Calculated properties

When the Re_Ga defect in GaN (gallium nitride) (sublattice concentration 1/18) is calculated with HSE06 hybrid DFT, the theoretical largest energy gap near the Fermi level is 2.462 eV and the theoretical energy gap between occupied and unoccupied states is 0.574 eV. In experiments on undoped GaN (wurtzite, P63mc), the band gap is 3.5 eV. When a 2D slab of Zr3TaS8 (R-3m) (3-layer) is calculated with rVV10, the DOS within ~0.2 eV of EF is 0.360 states/eV per atom. We ran r2SCAN50 on the neutral Ga_Ni defect in AgNi2GaF8 (Cmmm) (supercell size: 24 atoms) and found that its theoretical energy gap between occupied and unoccupied states is 3.705 eV, its total magnetic moment per cell is 5 μ_B and its maximum spin magnetic moment on a single atom is 1.869 μ_B. We ran r2SCAN meta-GGA on a (010)-oriented Ba3CaMg surface (Cmcm) (film thickness 12.1 Å) and found that its DOS within ~0.2 eV of EF is 1.500 states/eV per atom. When the (10-10) surface plane of KBiS2 (potassium bismuth sulfide) (P-3m1) (film thickness 10.5 Å) is calculated with PBEsol+D3(BJ) (remark: doubtful: it includes the strain energy of another functional's geometry), the surface energy σ is 0.62 J m-2. When the Hf_Bi defect (3-fold site) in CaBi2TiO6 (R3) (sublattice concentration 1/6) is calculated with TASK, the total magnetic moment per cell is 1 μ_B and the maximum spin magnetic moment on a single atom is 0.461 μ_B. We ran r2SCAN meta-GGA on the neutral v_O defect (next to 2 Bi) in Ba3FeBi2O9 (P-3m1) (supercell size: 30 atoms) and found that its DOS within ~0.4 eV of EF is 0.106 states/eV per atom, its spin polarization P close to the Fermi level is 35.57 %, its total magnetic moment per cell is 8.049 μ_B and its maximum spin magnetic moment on a single atom is 3.537 μ_B. We ran r2SCAN meta-GGA on the neutral v_Nb defect (site 3 of 3) in Hf3TaNb3C7 (Cm) (supercell size: 42 atoms) and found that its average outward breathing displacement of the defect's nearest neighbours is 0.095 angstrom and its greatest distance moved by any host atom is 0.104 angstrom. When a (100)-oriented Li2BaSiTe4 surface (I-42m) (film thickness 7.5 Å) is calculated with DFT-LDA, the valence band maximum below the vacuum level is 5.77 eV. We ran r2SCAN meta-GGA on Ga4As3Sb (I-42m) and found that its unit-cell parameter a is 5.787 angstrom and its unit-cell edge length c is 11.55 angstrom. We ran r2SCAN meta-GGA on the Pt_V defect in A15 V3Ir (sublattice concentration 1/24) and found that its unit-cell parameter a is 4.763 angstrom, its avg. dopant–NN distance (14 neighbors) is 2.792 angstrom and its relative change in volume per atom is 0.455 %. We ran r2SCAN+D3(BJ)-ATM on the (110) surface of Zr2TiCu (P4/mmm) (6.5 Å film) and found that its surface energy σ is 1.97 J m-2. We ran DFT (PBEsol) on the Si_C defect (site 2 of 2) in Sc8C4N (R-3m) (25% Si doping) (remark: doubtful: the average over energy may be far from the value at the Fermi level itself, and can even change the other way) and found that its DOS within ~0.4 eV of EF is 0.665 states/eV per atom. We ran HSE06 hybrid DFT on the (11-20) surface plane of WN2 (tungsten dinitride) (P6422) (film thickness 9.7 Å) (remark: doubtful: it includes the strain energy of another functional's geometry) and found that its surface energy σ is 2.74 J m-2. When a 2D slab of Hf2TaS3Te3 (Cm) (2-layer) is calculated with HSE06+D3(BJ) (remark: doubtful), the electron work function is 4.67 eV. We ran DFT-LDA on AuCuSn (P4/nmm) (remark: doubtful) and found that its DOS within ~0.4 eV of EF is 0.334 states/eV per atom.